First-principles data

- Pd$_{3}$S$_{8}$ (space group R$\bar{3}$), (11$\bar{2}$3) slab: r2SCAN+rVV10 surface energy σ 0.64 J/m^2
- Ca$_{12}$Ti$_{11}$Sn(BO$_{3}$)$_{24}$ (space group P$\bar{1}$): r²SCAN average volume per atom 10.5 Å³ per atom
- TaSb$_{3}$O$_{8}$ (space group Pc): r2SCAN+rVV10 average volume per atom 13.1 Å³ per atom
- K$_{2}$Nb$_{3}$F$_{9}$ (space group C2/m): r2SCAN+rVV10, without spin-orbit coupling, over all directions (remark: or more) electron effective mass 50.00 mₑ
- MoGe$_{2}$ (molybdenum digermanide) (space group P6$_{2}$22), non-spin-polarized: r²SCAN E$_{f}$ -0.05 eV per atom
- Bi$_{4}$InSe$_{7}$ (space group P$\bar{3}$m1): r2SCAN+rVV10 theoretical band gap 0.00 eV
- NbZn$_{2}$Ga (space group P4/mmm), (001) slab: r2SCAN+rVV10 surface energy σ 2.05 J/m^2
- MgInGaTe$_{4}$ (space group I$\bar{4}$): r2SCAN+rVV10 bulk modulus B 30 GPa
- HfAu$_{3}$ (space group Pmmn), (001) slab: r²SCAN E$_{vac}$ − E$_{F}$ 4.61 eV
- Ba$_{3}$In$_{2}$O$_{6}$ (space group I4/mmm): r2SCAN+rVV10, at 300 K with vibrations phonon-corrected volume V at 300 K from the r2SCAN meta-GGA 17.40 Å³ per atom; vs experiment: volume = 17.33 Å³/atom (diffraction)
- CaYHfCu4Ge4 (space group Imm2): r²SCAN average volume per atom 16.9 Å³ per atom
- Ca$_{4}$S$_{3}$ (space group R$\bar{3}$m): r2SCAN+rVV10 magnetic moment 0.00 μB per atom
- Zn$_{5}$Al$_{2}$S$_{8}$ (space group C2): r²SCAN electronic dielectric permittivity ε$_{el}$ (r2SCAN meta-GGA) 5.12
- BaHfF6 (space group Cmme): DD-RSH-CAM with spin-orbit coupling theoretical DD-RSH-CAM E$_{g}$(min. direct) − E$_{g}$(fundamental) 0.12 eV
- Fe$_{5}$Co (space group Cmmm), (130) slab: r²SCAN surface energy σ 2.64 J/m^2
- tetragonal DyNi4P3 (space group P4/mmm, tetragonal): r²SCAN (remark: 4f moments left out) magnetic moment 0.00 μB per atom
- LiPdBi (space group F$\bar{4}$3m): r²SCAN E$_{f}$ -0.41 eV per atom
- Cu$_{2}$ZnSnTe$_{3}$Se (space group P1), (100) slab: r2SCAN+rVV10 surface energy σ 0.53 J/m^2
- NaBiTi$_{2}$O$_{6}$ (NBT) (space group R3): HSE theoretical minimum direct band gap 4.28 eV, theoretical E$_{gap}$ with SO coupling 3.88 eV, density 6.01 g/cm3, energy above the convex hull of competing phases 16 meV/atom; vs experiment: Bi0.5Na0.5TiO3 (rhombohedral perovskite, R3c): band gap = 3.3 eV; Na0.5Bi0.5TiO3 (alloy, R3c): optical gap = 3.03 eV (ceramic, UV-visible); Na0.5Bi0.5TiO3 (alloy, rhombohedral perovskite, R3c): density = 6.01 g/cm³ (ceramic, X-ray density, powder XRD Rietveld)
- Nb4FeP (space group I422), (310) surface: r²SCAN surface energy σ 2.56 J/m^2
- W$_{2}$CoB$_{2}$ (space group Immm): r²SCAN average volume per atom 10.2 Å³ per atom; vs experiment: volume = 10.26 Å³/atom (diffraction)
- Ca$_{2}$Ga$_{2}$GeO$_{7}$ (space group P2$_{1}$): HSE theoretical band gap 5.00 eV
- CaPtGe (space group Pnma), (101) slab: GGA-PBEsol E$_{vac}$ − E$_{F}$ 2.94 eV
- GdZnSi (space group P-6m2): r2SCAN+rVV10 magnetic moment 2.46 μB per atom